formula  space group  case  method  remark  result  measured
boron nitride  P6_3/mmc  -1% (0001) biaxial strain  rVV10  doubtful  hole conductivity effective mass (directional harmonic mean) 1.144 m_0  -
Ti2ZnP2Cl2  Cm  -  PET-OMat-S (machine-learned potential)  -  G_VRH 17.90 GPa; Hill Young's modulus EH 46.72 GPa; ν_VRH 0.305; polycrystalline P-wave velocity 4.312 km s⁻¹; transverse sound velocity vt of the polycrystalline aggregate 2.284 km s⁻¹; Debye temperature from elastic wave velocities 278.5 K  -
Sr4ZrTi3O12  Pmmm  -  r2SCAN meta-GGA  -  lattice parameter along the a axis 3.993 Å; cell length b 5.609 Å; lattice parameter c 11.22 Å; ρ 5.135 g/cm³; average nearest-neighbor distance 2.112 Å; shortest Zr–neighbor distance in the first coordination shell 1.997 Å  -
CrTiCN  R3m  -  PET-OMat-S (machine-learned potential)  not the ground state; without LO-TO splitting  ω_max(Γ) 667 cm-1  -
YIn5N6 (yttrium indium nitride)  P-3m1  -  DFT-LDA  -  lowest ω_opt(Γ) (< 0 if imaginary) 64.18 cm-1  -
ordered Ba0.5Ca0.5HfO3  P4mm  -  DFT (PBE)  -  ρ 7.232 g/cm³; average nearest-neighbor distance 2.177 Å; lattice parameter along the a axis 5.874 Å; lattice parameter c 4.195 Å; mean Hf-site bond distance (CN = 5) 2.072 Å  -
BaNi2As2  C2/m  +1% biaxial strain in the (001) plane  DFT (PBE)  -  lattice parameter along the a axis 12.58 Å; cell length b 4.211 Å; lattice parameter c 4.153 Å; ρ 6.487 g/cm³; average nearest-neighbor distance 2.584 Å; shortest Ba–neighbor distance in the first coordination shell 3.479 Å  -
NaCl-type gallium telluride  -  -  rev-vdW-DF2  -  B0 49 GPa  GaTe (C2/m): bulk modulus = 36.1 GPa (high-pressure diffraction)
WNbC (tungsten niobium carbide)  R3m  -  DFT (PBEsol)  -  volume 13.0 Å3/atom  -
ordered Mg0.75Zn0.25S  P-6m2  -  SevenNet-l3i5 (machine-learned potential)  -  volume 20.8 Å3/atom  -
ordered PbZr0.5Ti0.5O3  I4mm  uniaxial strain ε = +2.4% along [001]  DFT (PBEsol)  -  lowest ω_opt(Γ) (< 0 if imaginary) 14.57 cm-1; orientationally averaged electronic relative permittivity εr,∞ 6.699; n∞ (orientational average) 2.588; double refraction (ne − no) -0.075  PbZr0.5Ti0.5O3 (alloy, P4mm): refractive index = 2.54 (film, ellipsometry at 633 nm); PbZr0.5Ti0.5O3 (perovskite, P4mm): electronic permittivity = 5.64 (film, spectroscopic ellipsometry)
ordered Sr0.5Ca0.5F2  R-3m  (0001)-plane biaxial strain: +3%, cell clamped out of plane  GW (G₀W₀@PBE)  -  calculated direct band gap 10.14 eV  -
α-cristobalite silica  P4_12_12  +1.2% (001) biaxial strain  revPBE+D3(BJ)  -  E_strain 0.999 meV per atom; direction-averaged in-plane stress σip (positive for tension) 0.680 GPa  -
Ba2SrO3  P-3m1  at 4 GPa  TPSS  -  calculated direct band gap 2.469 eV  -
ordered Hg0.6Zn0.4Se0.4Te0.6  R3m  -  DFT (PBE)  -  lattice parameter along the a axis 4.452 Å; lattice parameter c 54.80 Å; ρ 6.743 g/cm³; average nearest-neighbor distance 2.672 Å; shortest Se–neighbor distance in the first coordination shell 2.484 Å; longest center-to-vertex distance in the Se coordination polyhedron 2.728 Å  -
MgBeO2 (magnesium beryllium oxide)  P3m1  uniaxial strain ε = +1.5% along [1-100]  DFT (PBEsol)  -  avg. transverse strain εT -0.482 %  -